Y2Rh6SiB (Fm-3m) / r²SCAN / average Bader charge of Y: 1.81 e / average Bader charge of Rh: -0.81 e / average Bader charge of Si: 1.13 e / average Bader charge of B: 0.07 e
YCo4B (P6/mmm) / r²SCAN / V/N: 12.3 Å³ per atom [expt.: volume 12.54 Å³/atom (diffraction)]
C20H26N10O14 (P-1) / r2SCAN+rVV10 / V/N: 8.6 Å³ per atom
CoRuGa2 (P4/mmm), 99Ru Mössbauer spectrum / r²SCAN / δ_IS (Ru, rel. to Ru metal): -0.55 mm/s / signed quadrupole coupling constant (QCC) of Ru: -0.07 mm/s / electric field gradient V_zz at Ru: -0.87 ×10²¹ V/m² / EFG asymmetry (Ru): 0.47
CrMnFe2 (F-43m) / r²SCAN / number of 3d electrons per chromium atom in filled states: 5.0 / mean energy of the filled chromium 3d states measured from the Fermi level: -3.02 eV / number of 3d electrons per manganese atom in filled states: 5.7 / mean energy of the filled manganese 3d states measured from the Fermi level: -2.65 eV / number of 3d electrons per iron atom in filled states: 6.8 / mean energy of the filled iron 3d states measured from the Fermi level: -2.55 eV
KBaAu3H6 (R3) / r2SCAN + spin-orbit coupling / valence-band spin splitting: 110 meV / CB spin splitting: 19 meV / coefficient α of the linear-in-k spin splitting in the conduction band: 0.29 eV Å
Zr3Pt3ZnIn2 (Amm2) / r²SCAN / 4d-projected local density of states at the Fermi level per eV per zirconium atom: 0.44 / 5d-projected local density of states at the Fermi level per eV per platinum atom: 0.13 / 3d-projected local density of states at the Fermi level per eV per zinc atom: 0.005 / 5s-projected local density of states at the Fermi level per eV per indium atom: 0.018 / 5p-projected local density of states at the Fermi level per eV per indium atom: 0.30
Rb2NaAlCl6 (Fm-3m) / r2SCAN+rVV10 / average electron effective mass: 0.47 m_0
Nb4NiP (P4/mcc) / r²SCAN / modulus of rigidity (G): 106 GPa / tensile modulus: 272 GPa / Poisson's ratio σ: 0.28 / density: 8.18 g/cm3 / incompressibility K: 206 GPa / universal elastic anisotropy index: 0.02
Sr2MgAs2 (Ibam) / r2SCAN+rVV10 / modulus of rigidity (G): 23.2 GPa / tensile modulus: 59.6 GPa / Poisson's ratio σ: 0.28 / density: 4.12 g/cm3 / incompressibility K: 45.4 GPa / universal elastic anisotropy index: 1.0
RbSbTeO6 (P312) / HSE / calculated smallest valence-to-conduction band separation at the same k-point: 4.73 eV / calculated band-gap energy (incl. SOC): 4.58 eV / calculated direct band gap with SOC: 4.73 eV
Sr2Cu6Ge2P3 (I4/mmm) / r²SCAN / g(E_F): 0.24 per eV per atom